Calculated properties

DFT (r2SCAN) predicts that NaCo9Si4 (sodium cobalt silicide) (I4/mcm) has a bulk elastic modulus of 178 GPa.
DFT (r2SCAN) predicts that intermetallic Ca2Sn (P4/nmm) has a bulk elastic modulus of 32 GPa.
r²SCAN+rVV10 predicts that ErY3Cu4Ge4 (P3m1) has a bulk elastic modulus of 91 GPa.
DFT (r2SCAN) predicts that Na4IrO4 (sodium iridium oxide) (I4/m) has a bulk elastic modulus of 53 GPa.
DFT (r2SCAN) predicts that Zr2TaW2C3 (I4/mmm) has a bulk elastic modulus of 267 GPa.
DFT (r2SCAN) gives intermetallic NiPd6Hg5 (P4/mmm) a bulk elastic modulus of 136 GPa.
DFT (r2SCAN) predicts that Ni5H4 (nickel hydride) (R-3m) has a bulk elastic modulus of 219 GPa.
r²SCAN+U gives Li5NiO4 (lithium nickel oxide) (Pmmn) a bulk elastic modulus of 84 GPa.
DFT (r2SCAN) gives Y7Zn2H10 (yttrium zinc hydride) (I4/mmm) a bulk elastic modulus of 77 GPa.
r²SCAN+rVV10 gives intermetallic NaGaSn7 (P3m1) a bulk elastic modulus of 44 GPa.
r²SCAN+U gives LiCoAsO4 (Pnma) a bulk elastic modulus of 93 GPa.
DFT (r2SCAN) predicts that NaCoH4 (sodium cobalt hydride) (Cmcm) has a bulk elastic modulus of 46 GPa.
DFT (r2SCAN) predicts that Ca3Ru4Ge4 (calcium ruthenium germanide) (I-43m) has a bulk elastic modulus of 117 GPa.
DFT (r2SCAN) predicts that Zn2AuInO4 (zinc gold indium oxide) (R3m) has a bulk elastic modulus of 145 GPa.
DFT (r2SCAN) gives Ti5Ta5N8 (P63/mmc) a bulk elastic modulus of 300 GPa.
In experiments on B6As (R-3m), the bulk modulus is 150 GPa (powder, 300 K, synchrotron X-ray diffraction in a diamond anvil cell). DFT (r2SCAN) gives B6As (R-3m) a bulk elastic modulus of 191 GPa.